DFT results

LiAg2SbS4 (I-4); SOGGA11; formation energy -0.23 eV atom⁻¹
Hf2Ti3Rh (R-3m); SevenNet-l3i5 (machine-learned potential); C44 26.14 GPa; ν_H 0.386; speed of sound (longitudinal, polycrystalline) 4.304 km s⁻¹; transverse sound velocity v_t of the polycrystalline aggregate 1.857 km s⁻¹; Debye temperature Θ_D from the average sound velocity 237.7 K
BaAgSO (Pmmm); PBEsol; electronic DOS in a window of about ±0.4 eV centered on the Fermi energy 0.428 states/eV per atom; highest zone-center phonon frequency of the computed cell 404.2 cm⁻¹
InCdWF6 (P312, no. 149); PBEsol (remark: doubtful: the cells may be in different spin or electronic states, so their differences needn't come from the stated change; without LO-TO splitting); highest Γ-point phonon frequency 603 cm⁻¹
Lu2AsTe (R-3m, no. 166); r²SCAN+SOC; electronic DOS in a window of about ±0.2 eV centered on the Fermi energy 0.343 states/eV per atom; ⟨v_F⟩ 6.547 10⁵ m/s
AgAuS (P21/m), +2% biaxial strain in the (100) plane; r²SCAN+D3(BJ) (remark: without LO-TO splitting); highest Γ-point phonon frequency 323 cm⁻¹
Li3Ti2Hf (P4/mmm, no. 123); LDA; electronic DOS in a window of about ±0.2 eV centered on the Fermi energy 1.339 states/eV per atom; maximum local spin moment 0.000 μ_B
Hf2GaAl (Fm-3m); MS-B86bl; formation energy -0.24 eV atom⁻¹
AlGa3P2As2 (Pmm2, no. 25), at p = 1.5 GPa; PBEsol; computed direct band gap 1.274 eV
SnThK2S4 (P2/m, no. 10); HSE06; computed energy gap 2.01 eV
BiSc4Ag2AsSe4 (C222, no. 21); LDA; formation energy -0.78 eV atom⁻¹
Mo6IrAl (Pm-3); PET-MAD-S 1.6 (machine-learned potential); incompressibility 199 GPa
ZnRuNbHf (I4/mmm, no. 139); r²SCAN+SOC; volume 16.6 A^3/atom
PbInScI6 (P312, no. 149); PBEsol; volume 41.7 A^3/atom
GaBP2 (P3m1, no. 156); PBEsol; formation energy -0.16 eV atom⁻¹
CoTi2 (I4/mcm, no. 140), with the lattice vectors of Zr2Co; LDA; electronic DOS in a window of about ±0.2 eV centered on the Fermi energy 1.437 states/eV per atom
WGeSi (Fdd2, no. 43); vdW-DF-C09 (remark: doubtful: it includes the strain energy of another functional's geometry); formation energy 0.00 eV atom⁻¹
ScBrI2 (Cm, no. 8); r²SCAN+D3(BJ); computed direct band gap 2.767 eV
Ba4As2HBr (R-3m, no. 166); rSCAN; formation energy -1.45 eV atom⁻¹
In2TlKCl4 (P2/m, no. 10); r²SCAN+rVV10 (remark: doubtful); electron band mass 0.37 mₑ
Sr3Ti2PbO9 (P-3m1); r²SCAN+rVV10; computed energy gap 2.91 eV
Ag2HgI4 (I-42m); GFN1-xTB (tight binding); volume 38.2 A^3/atom [measured: Ag2HgI4 (I-4): volume 36.01 Å³/atom (diffraction)]
HgCd2MgS4 (I-42m, no. 121), (001)-plane biaxial strain: +1%, cell clamped out of plane; r²SCAN; static dielectric constant κ 10.7
AlZn2LiO4 (I-42m, no. 121); PBEsol; static dielectric constant κ 7.4